orthorhombic MgTa2S4 (Pnnm, No. 58)
functional: HSE06 hybrid DFT
theoretical minimum direct band gap: 1.379 eV

CSi5 (R32)
functional: PBE0
theoretical E_g: 1.58 eV

V2NbGa2 (P4/mbm), -1.6% uniaxial strain along [110]
functional: HSE06 hybrid DFT
DOS within ~0.2 eV of E_F: 0.356 states/eV per atom
strain energy E_s: 2.994 meV per atom
σ_uniaxial (tensile > 0): -4.067 GPa

monoclinic lead metastannate (PbSnO3) (C2/m, No. 12), +1.5% (001) biaxial strain, out-of-plane dimension fixed
functional: revPBE0
remark: doubtful: the k-points may have missed a band edge, or a crossing of bands
theoretical E_g: 3.80 eV
experimental value: unstrained PbSnO3 (Fd-3m): band gap = 2.8 eV (powder, UV-vis diffuse reflectance)

orthorhombic Mg2VO3 (Immm, No. 71), +2% strain applied along the [010] axis
functional: N12-SX
theoretical E_g: 3.28 eV

tetragonal Zn2VSe4 (I-4, No. 82), (001) biaxial strain, ε = +1.2%
functional: DFT (PBEsol)
atomic volume: 23.4 A^3/atom

tetragonal potassium hexabromotellurate (K2TeBr6) (I4/m, No. 87)
functional: DFT-LDA
average electron effective mass: 0.62 m₀

tetragonal WPt7 (I4/mmm, No. 139)
functional: HSE06 hybrid DFT
theoretical E_g: 0.00 eV

tetragonal CuGaSeS (P-4, No. 81)
functional: PET-MAD-S 1.6 (machine-learned potential)
remark: without LO-TO splitting
highest-frequency Γ mode without LO–TO splitting: 338 cm⁻¹

triclinic MgGaInSe2STe (P1, No. 1)
functional: DFT (PBEsol)
theoretical minimum direct band gap: 1.282 eV

MgTiPd4 (Cmmm)
functional: HSE12
lowest zone-centre optic mode frequency (negative when imaginary): 57.33 cm⁻¹

tetragonal InGaAlN3 (I4mm, No. 107)
functional: PET-MAD-S 1.6 (machine-learned potential)
stiffness matrix element C44: 106.8 GPa
Poisson's ratio (Hill): 0.272
polycrystalline P-wave velocity: 7.149 km s⁻¹
S-wave velocity of the polycrystalline material: 4.001 km s⁻¹
Debye temperature from elastic constants: 598.5 K

B1 thallium chloride, (110) biaxial strain, ε = +2%
functional: DFT (PBEsol)
lowest zone-centre optic mode frequency (negative when imaginary): 59.17 cm⁻¹
average ε_∞: 4.564
polarization-averaged long-wavelength refractive index: 2.136
experimental value: unstrained TlCl (Pm-3m): electronic permittivity = 5.1 (square of refractive index), refractive index = 2.136 (n_infinity, electronic long-wavelength limit)

rhombohedral Sc2FeCo3 (R-3m, No. 166)
functional: HSE06 hybrid DFT
theoretical E_g: 0.00 eV

monoclinic Pb2YNbO6 (C2/m, No. 12), at the lattice parameters of Pb2LaNbO6
functional: M06-SX
theoretical minimum direct band gap: 3.867 eV
median energy of optical transitions: 7.220 eV

Ni2PdCuIn2 (P3m1)
functional: r2SCAN meta-GGA
remark: doubtful: it includes the strain energy of another functional's geometry
heat of formation: -0.16 eV/atom